Calculated properties

| Compound | Space group | System | Functional | Remark | Result | expt. |
|---|---|---|---|---|---|---|
| VSn2S3Se3 | P3m1 | -3.6% uniaxial strain along [1-100] | PBE+D3(BJ) | - | average strain perpendicular to the loading direction 1.146 % | - |
| Sr2TiSnO6 | I4/m | - | GGA-PBEsol | - | ρ 5.825 g/cm³; ⟨dNN⟩ 2.089 Å; a-axis length 5.577 Å; c-axis lattice parameter 8.024 Å; avg. NN distance at the Ti site (6 neighbors) 1.954 Å | - |
| B3 AlAs | - | -1% biaxial strain in the (001) plane | WC | - | CBM effective mass 0.31 m_0 | unstrained AlAs (F-43m): electron mass = 0.34 m_e (300 K, density-of-states, per valley) |
| B1 MgSe | - | +1.5% uniaxial strain along [110], other dimensions held | r2SCAN meta-GGA | - | strain energy 1.801 meV atom⁻¹; uniaxial tensile stress (negative in compression) 1.846 GPa | - |
| Zr2Si3C3Sn2 | R3m | on the lattice of Ge2Si3C3Sn2 | DFT-LDA | - | DOS within ~0.2 eV of EF 0.353 states/eV per atom | - |
| SrTiO3 | P4mm | - | GGA-PBE | - | V/N 12 Å³/atom | SrTiO3 (Pm-3m): volume = 11.91 Å³/atom (diffraction) |
| MnAu | C2/m | -0.5% biaxial strain in the (100) plane | GGA-PBEsol | - | V/N 15 Å³/atom | - |
| cubic BaSnO3 | - | started as Amm2 | TPSS | doubtful: it includes the strain energy of another functional's geometry | energy per atom referenced to the Pm-3m structure -0.11 meV atom⁻¹ | - |
| Ag2MgZnH6 | Fm-3m | - | GGA-PBE | - | DOS within ~0.2 eV of EF 0.042 states/eV per atom | - |
| ordered Ge0.125Si0.875 | C2/m | +1.5% biaxial strain in the (010) plane | r2SCAN meta-GGA | - | calculated lowest direct bandgap 0.763 eV | - |
| rocksalt ScN | - | +1.5% uniaxial strain along [001] | optB88-vdW | - | DOS within ~0.2 eV of EF 0.018 states/eV per atom; strain energy 2.588 meV atom⁻¹; uniaxial tensile stress (negative in compression) 4.734 GPa | - |
| HCdSeCl | P63mc | - | HSE06@PBE | - | calculated electronic band gap 2.6 eV | - |
| MgScV3O8 | Cc | - | PBE+U | - | a-axis length 5.955 Å; lattice parameter b 10.41 Å; c-axis lattice parameter 9.607 Å; lattice angle β of the conventional cell 90.50 ° | - |
| InGa5Sb6 | Cm | - | PET-MAD-S 1.6 (machine-learned potential) | - | V/N 30 Å³/atom | - |
| RuCoTiSi6 | Imm2 | - | GGA-PBEsol | - | calculated electronic band gap 0.0 eV | - |
| ordered Sn0.5Ge0.5S | R-3m | - | GGA-PBE | - | heat of formation -0.3 eV atom⁻¹ | - |